{"compound": "Mg3Sb2", "space_group": "P-3m1", "system": "+0.5% biaxial strain in the (11-20) plane", "method": "DFT-PBEsol", "remark": "without LO-TO splitting", "highest zone-center phonon [cm⁻¹]": 244}
{"compound": "double perovskite Sc2MnNiO6", "method": "PBE+U", "formation energy [eV per atom]": -2.8}
{"compound": "HfPtSe3Te", "system": "sheet, +1.6% biaxial strain in its plane", "method": "PET-MAD-S 1.6 (machine-learned potential)", "energy relative to the unstrained cell [meV/atom]": 3.958, "mean in-plane stress, positive in tension [N/m]": 0.971}
{"compound": "hexagonal CoFe", "space_group": "P-6m2, no. 187", "system": "(0001) in-plane biaxial strain of -1%", "method": "WC", "magnetic moment [μB per atom]": 1.9, "experiment": "unstrained CoFe (Pm-3m): saturation moment per atom = 2.5 μB (0 K)"}
{"compound": "tetragonal Nb2O5", "space_group": "I4/mmm, no. 139", "method": "SevenNet-0+D3(BJ) (machine-learned potential)", "formation energy [eV per atom]": -2.4, "experiment": "Nb2O5 (phase not stated): formation enthalpy = -1901 kJ/mol (298 K)"}
{"compound": "ordered FeSe0.5Te0.5", "system": "sheet", "method": "RPBE", "remark": "doubtful", "density of states within about 0.2 eV of the Fermi level [states/eV per atom]": 0.475, "spin polarisation near the Fermi level [%]": -15.95}
{"compound": "cubic K3Bi", "space_group": "Fm-3m, no. 225", "method": "SevenNet-l3i5 (machine-learned potential)", "volume [Å³ per atom]": 42, "experiment": "K3Bi (P63/mmc): volume = 45.17 Å³/atom (diffraction)"}
{"compound": "trigonal ordered Ga0.5Al0.5N", "space_group": "P3m1, no. 156", "system": "(0001) in-plane biaxial strain of -3%", "method": "DFT-PBEsol", "volume [Å³ per atom]": 10}
{"compound": "tetragonal Co4AgCu3", "space_group": "I4/mmm, no. 139", "system": "+1.6% strain applied along the [001] axis", "method": "DFT-PBE", "remark": "doubtful", "mean transverse strain [%]": -0.458}
{"compound": "chalcopyrite MgSiN2", "system": "ε_biax = -3.6% in the (001) plane, all other strains zero", "method": "DFT-r2SCAN", "lowest optical phonon at the zone centre (negative if imaginary) [cm⁻¹]": 329.4}
{"compound": "trigonal ordered Cd0.5Zn0.5S", "space_group": "P3m1, no. 156", "system": "P3m1 configuration, 12% heteroatomic pairs", "method": "DFT (LDA)", "volume [Å³ per atom]": 22}
{"compound": "monoclinic RuNiGeSi", "space_group": "P21, no. 4", "system": "+0.5% strain applied along the [010] axis", "method": "PET-OMat-S (machine-learned potential)", "volume [Å³ per atom]": 13}